Calculated properties

[r2SCAN] wurtzite AlN (P6₃mc), temperature: 300: κL,c(300 K) from DFT (r2SCAN) + phonon BTE = 311.45 W m⁻¹ K⁻¹ [measured: thermal conductivity 180 W/(m K) (wurtzite, ceramic)]
[r2SCAN] CuBe2BS4 (I-42m), temperature: 300: κL,c(300 K) from DFT (r2SCAN) + phonon BTE = 22.55 W m⁻¹ K⁻¹
[r2SCAN+rVV10] TlGa₁₃Te₂₀ (R3), temperature: 300: κL,c(300 K) from DFT (r2SCAN) + phonon BTE = 0.83 W m⁻¹ K⁻¹
[r2SCAN] ordered CsSn₀.₅Ge₀.₅ (P4̄2c), temperature: 300: κL,c(300 K) from DFT (r2SCAN) + phonon BTE = 0.27 W m⁻¹ K⁻¹
[r2SCAN] h-BN-type MgO, temperature: 300: κL,c(300 K) from DFT (r2SCAN) + phonon BTE = 128.02 W m⁻¹ K⁻¹, ratio of lattice thermal conductivity to coefficient of linear thermal expansion at 300 K (r2SCAN) = 9.77 MW/m [measured: MgO (Fm-3m): thermal conductivity 37.7 W/(m K) (298 K)]
[r2SCAN] PdPtS₂ (P4₂/m), temperature: 300: κL,c(300 K) from DFT (r2SCAN) + phonon BTE = 24.42 W m⁻¹ K⁻¹, κL(isotopically pure)/κL(natural) − 1 (r2SCAN, 300 K) = 9.0 %
[r2SCAN+rVV10] Mg₂AlSbN₄ (I4̄), temperature: 300: κL,c(300 K) from DFT (r2SCAN) + phonon BTE = 55.35 W m⁻¹ K⁻¹
[r2SCAN] B₂O₃ (Imm2), temperature: 300: κL,c(300 K) from DFT (r2SCAN) + phonon BTE = 100.53 W m⁻¹ K⁻¹ [measured: B2O3 (amorphous): thermal conductivity 0.52 W/(m K) (298 K, hot-wire)]
[r2SCAN+rVV10] Tl2ZnSnTe4 (I-42m), temperature: 300: κL,c(300 K) from DFT (r2SCAN) + phonon BTE = 0.75 W m⁻¹ K⁻¹
[r2SCAN+rVV10] Mg₂GeP₂Se (I4̄m2), temperature: 300: κL,c(300 K) from DFT (r2SCAN) + phonon BTE = 6.81 W m⁻¹ K⁻¹, ΔκL/κL from natural to isotopically pure composition (r2SCAN+vdW, 300 K) = 5.8 %
[r2SCAN] AuScO₂ (R3̄m), temperature: 300: κL,c(300 K) from DFT (r2SCAN) + phonon BTE = 21.85 W m⁻¹ K⁻¹, ratio of lattice thermal conductivity to coefficient of linear thermal expansion at 300 K (r2SCAN) = 3.11 MW/m
[r2SCAN+rVV10] CsGaSe2-mC64 (C2/c), temperature: 300: κL,c(300 K) from DFT (r2SCAN) + phonon BTE = 0.43 W m⁻¹ K⁻¹
[r2SCAN] RaIn4Se7 (Pmn21), temperature: 300: κL,c(300 K) from DFT (r2SCAN) + phonon BTE = 0.43 W m⁻¹ K⁻¹
[r2SCAN+rVV10] AgAl₃As₂Te₂ (P4̄m2), temperature: 300: κL,c(300 K) from DFT (r2SCAN) + phonon BTE = 1.04 W m⁻¹ K⁻¹
[r2SCAN+rVV10] Ag₂CdGa₁₂Te₂₀ (R3), temperature: 300: κL,c(300 K) from DFT (r2SCAN) + phonon BTE = 0.82 W m⁻¹ K⁻¹
[r2SCAN+rVV10] CuCdBe2AlTe5 (P1), temperature: 300: κL,c(300 K) from DFT (r2SCAN) + phonon BTE = 7.17 W m⁻¹ K⁻¹
[r2SCAN+rVV10] ordered ZnTe₀.₅Se₀.₅ (I4̄2d), temperature: 300: κL,c(300 K) from DFT (r2SCAN) + phonon BTE = 11.47 W m⁻¹ K⁻¹
[r2SCAN+rVV10] W₂Si₃As₃S₄ (P6̄), temperature: 300: κL,c(300 K) from DFT (r2SCAN) + phonon BTE = 1.45 W m⁻¹ K⁻¹
[r2SCAN] CuZn2GaS4 (I-4), temperature: 300: κL,c(300 K) from DFT (r2SCAN) + phonon BTE = 15.83 W m⁻¹ K⁻¹
[r2SCAN] Cs₂VSbO₆ (Pnma), temperature: 300: κL,c(300 K) from DFT (r2SCAN) + phonon BTE = 0.45 W m⁻¹ K⁻¹
[r2SCAN] Ca₃La₇Ce₃N₁₃ (R3), temperature: 300: κL,c(300 K) from DFT (r2SCAN) + phonon BTE = 2.07 W m⁻¹ K⁻¹
[r2SCAN] half-Heusler TaFeSb (F-43m), temperature: 300: κL,c(300 K) from DFT (r2SCAN) + phonon BTE = 31.02 W m⁻¹ K⁻¹ [measured: thermal conductivity 8.8 W/(m K) (polycrystal, 295 K, laser flash)]
[r2SCAN] BeNiO₂ (P4₂/mmc), temperature: 300, grain: 20: κL,c(300 K) from DFT (r2SCAN) + phonon BTE = 91.14 W m⁻¹ K⁻¹
[r2SCAN+rVV10] CsKIn2Sb8 (P2), temperature: 300: κL,c(300 K) from DFT (r2SCAN) + phonon BTE = 0.27 W m⁻¹ K⁻¹